Calculated properties

1. Bi5 Pd3 Rh3 Sb1 (Cm, #8): MACE-MPA-0 (machine-learned potential) E_f -0.3 eV/atom
2. KAlMo2O8 (P-3m1), -2.4% biaxial strain in the (0001) plane: PBE (remark: doubtful) hole effective mass m_h* harmonically averaged over directions 2.542 m_e
3. Co1 Nb1 Se4, 2D form: PBEsol work function 4.8 eV
4. Ge3S2Se (P-3m1): PBEsol crystallographic density D_x 5.039 g/cm^3, average distance from each atom to its closest neighbor 2.694 angstrom, a-axis lattice constant 3.830 angstrom, length of lattice vector c 9.362 angstrom, avg. NN distance at the Ge site (6 neighbors) 2.707 angstrom
5. TiSiC2 (R3m), -0.75% biaxial strain in the (0001) plane: PBEsol min. optical phonon freq. at Γ (imag. as negative) 160.2 cm⁻¹
6. HfSeTe, sheet, +1.2% biaxial strain in its plane: HSE03 theoretical direct band gap 1.218 eV
7. Al3Se2S (Cm): r²SCAN+rVV10 (remark: doubtful: it includes the strain energy of another functional's geometry) E_f -0.9 eV/atom
8. rock-salt NaF: LDA cell volume per atom 11 Å3/atom [experimental value: volume 12.44 Å³/atom (303 K, diffraction)]